Simulation summary

[r2SCAN] Ni2WO6 (P42/mnm): total magnetic moment per atom = 0.22 μB/atom
[PBEsol] Rb₂CrF₆ (Fm-3m), under biaxial strain of +2% in the (001) plane: total magnetic moment per atom = 0.22 μB/atom
[r2SCAN] Fe₃Al₂O₆ (Pnnm): total magnetic moment per atom = 0.00 μB/atom
[PBE+D3(BJ)] CuSnO₂ (Imma), at the lattice parameters of CdSnO₂: total magnetic moment per atom = 0.25 μB/atom
[PBE] Fe₂AsCl, atomically thin sheet, uniaxial ε = -1.6% along the shortest lattice translation: total magnetic moment per atom = 1.16 μB/atom
[PBE+D3(BJ)] VAsBr (P3m1), uniaxial strain ε = -2% along [1-100]: total magnetic moment per atom = 0.22 μB/atom
[PBE] Mn₃Co₃AsSbP (P-6), pressurized to 2.5 GPa: total magnetic moment per atom = 1.05 μB/atom
[LDA] W₃VS₇Se (P3m1), under biaxial strain of -1.2% in the (0001) plane: total magnetic moment per atom = 0.00 μB/atom
[PW91] B2 MnNi (Pm-3m) (remark: not the ground state): total magnetic moment per atom = 0.00 μB/atom
[PBEsol] NiFe (R-3m), under biaxial strain of +1% in the (0001) plane: total magnetic moment per atom = 1.57 μB/atom; vs expt.: unstrained NiFe (alloy, Fm-3m): saturation moment per atom 1.64 μB (magnetic induction)
[r2SCAN] ThCr2Si2-type BaCo2As2 (I4/mmm): total magnetic moment per atom = 0.25 μB/atom
[PBE+U] EuRu₄P₂ (P4₂/mnm): total magnetic moment per atom = 0.96 μB/atom